* beta-GaSe [P63/mmc]: PET-OMAD-S+D3(BJ) (machine-learned potential) volume 22.9 Å³ per atom [lab value: volume 24.13 Å³/atom (diffraction)]
* CsRbPdBrCl5 [Imm2, orthorhombic]: DFT (r2SCAN) volume 29.6 Å³ per atom